Experimentally, unstrained InAs (F-43m) has a volume of 27.79 Å³/atom (diffraction). Calculations on wurtzite InAs (P63mc) (+2% uniaxial strain along [11-20]) with HISS yield a volume of 28.1 Å³/atom.

Calculations on hexagonal NbVC2 (P-6m2) (in the unit cell of TaNbC2) with r²SCAN yield a lowest optical phonon at the zone centre (negative if imaginary) of 237.5 cm⁻¹, a resistivity from phonons at 300 K (in the basal plane) of 52.95 μΩ cm, a resistivity from phonons at 300 K (along c) of 24.29 μΩ cm, an electron-phonon coupling constant λ of 1.153 and an electrons' mean free path at 300 K of 2.820 nm.

With BLYP, we obtain for ZrAgAl (P-6m2) (+0.75% uniaxial strain along [0001]) a lowest optical phonon at the zone centre (negative if imaginary) of 95.87 cm⁻¹.

With HSE, we obtain for monoclinic yttrium pentaphosphide (P2_1/m) (+1.6% [010] uniaxial strain, lateral dimensions fixed) a lowest optical phonon at the zone centre (negative if imaginary) of 104.3 cm⁻¹.

With r²SCAN, we obtain for monoclinic Mg2Sr3BaAs4 (Cm) (+1.5% uniaxial deformation along [001]) a lattice constant a of 16.61 Å, a lattice constant b of 4.455 Å, a lattice constant c of 8.131 Å, a density of 4.132 g/cm³, a mean distance to the nearest neighbour of 2.871 Å and a shortest distance from Ba to its first shell of neighbours of 3.173 Å.

With HISS, we obtain for trigonal calcium bismuthide (P-3m1) (remark: doubtful: it relaxed to a cell whose proportions differ from the given one's by over 8%) a computed band gap of 1.34 eV.

With HSE, we obtain for Ni2B (I4/mcm) (+2% biaxial strain in the (001) plane, other dimensions held) (remark: without LO-TO splitting) a highest zone-center phonon frequency of 409 cm-1.

With r²SCAN, we obtain for tetragonal Co4Si (I4/m) (-0.5% uniaxial deformation along [001]) a net magnetic moment of 1.28 μB/atom.